First-principles data

B₂Ba₂O₆Sr (space group C2/m, #12) by DD-RSH-CAM -> theoretical widest gap in the density of states around EF 7.321 eV, theoretical E_LUMO − E_HOMO 7.321 eV
Sc2InN3 (space group Pmmm), neutral In vacancy, 24-atom cell by HSE06 (remark: doubtful: the moment doesn't fit the electron count, so bands are partly filled on this k-mesh) -> theoretical widest gap in the density of states around EF 0.718 eV, theoretical E_LUMO − E_HOMO 0.000 eV, total spin magnetic moment of the cell 2.5 μ_B, largest local spin magnetic moment μ_spin 0.426 μ_B
Ga5N2As3 (space group C2), neutral N vacancy, 30-atom cell by HSE06 -> theoretical widest gap in the density of states around EF 0.394 eV, theoretical E_LUMO − E_HOMO 0.000 eV
ordered Mg₀.₅Cd₀.₅SiP₂ (space group I-4, #82), substitutional Zn on the Cd site (Zn_Cd), 1/4 substitution by r2SCAN -> theoretical widest gap in the density of states around EF 1.659 eV, theoretical E_LUMO − E_HOMO 1.659 eV
ordered Cd₀.₇₅Zn₀.₂₅S₀.₇₅Se₀.₂₅ (space group Amm2, #38) by PBEsol+D3(BJ) -> theoretical widest gap in the density of states around EF 0.704 eV, theoretical E_LUMO − E_HOMO 0.704 eV
InAl4As4Sb (space group R3m) by r²SCAN+D4 -> theoretical widest gap in the density of states around EF 1.096 eV, theoretical E_LUMO − E_HOMO 1.096 eV
O₄Pb₃ (space group Pbam, #55), substitutional Sn on the Pb site (Sn_Pb) (site 1 of 2), 1/12 substitution by HISS -> theoretical widest gap in the density of states around EF 2.401 eV, theoretical E_LUMO − E_HOMO 2.401 eV; vs lab value: undoped O4Pb3 (red lead, P42/mbc): band gap 2.14 eV
Pb₃S₃Sn₂Te₂ (space group Cm, #8), neutral vacant Sn site (Va_Sn) (next to 4 S and 2 Te), supercell size: 30 atoms by HSE06 (remark: doubtful) -> theoretical widest gap in the density of states around EF 0.506 eV
delafossite ScCuO2 (space group R-3m), Rh substituting for Sc, 1 in 7 by DD-RSH-CAM -> theoretical widest gap in the density of states around EF 4.442 eV, theoretical E_LUMO − E_HOMO 4.442 eV; vs lab value: undoped ScCuO2 (3-layer polytype, R-3m): optical gap 3.88 eV (powder, UV-vis absorption spectra)
Ca2AuO2Br (space group R-3m), neutral Au vacancy, 24-atom cell by LDA -> theoretical widest gap in the density of states around EF 2.761 eV, theoretical E_LUMO − E_HOMO 0.000 eV
cuprite Cu₂O, substitutional Rh on the Cu site (Rh_Cu), 1/16 substitution by MS1 -> theoretical widest gap in the density of states around EF 0.388 eV, theoretical E_LUMO − E_HOMO 0.388 eV; vs lab value: undoped Cu2O (Pn-3m): band gap 2.17 eV (0 K)
Ba3Ti2SnO9 (space group P-3m1), neutral O interstitial, 30-atom cell by r2SCAN -> theoretical widest gap in the density of states around EF 2.779 eV, theoretical E_LUMO − E_HOMO 2.779 eV
ordered Cu₃Ta₀.₅Nb₀.₅Se₄ (space group F-43m, #216) by HSE06 -> theoretical widest gap in the density of states around EF 2.373 eV, theoretical E_LUMO − E_HOMO 2.373 eV
As₃In₇P₄ (space group P1, #1), substitutional Si on the P site (Si_P) (site 4 of 4), 1/8 substitution by HSE06 -> theoretical widest gap in the density of states around EF 0.734 eV, theoretical E_LUMO − E_HOMO 0.000 eV
MnO₆Sr₂Zr (space group Fm-3m, #225) by r²SCAN+rVV10 (remark: not the ground state) -> theoretical widest gap in the density of states around EF 2.329 eV, theoretical E_LUMO − E_HOMO 2.329 eV
Ag4CdGe2S7 (space group Cc) by SCAN0 -> theoretical widest gap in the density of states around EF 2.703 eV, theoretical E_LUMO − E_HOMO 2.703 eV